crystal, symmetry, method, incompressibility [GPa], observed
orthorhombic GaHg₂MgCuTe₅, C222₁, r2SCAN+rVV10, 47, -
orthorhombic vanadium dioxide, Pbca, r2SCAN+U, 215, "VO2 (monoclinic M1, P21/c): bulk modulus 213 GPa (300 K, high-pressure powder XRD)"
Ti4C3S, P63/mmc, r²SCAN, 219, -
orthorhombic MoAcO₃, Pnma, r2SCAN+U, 167, -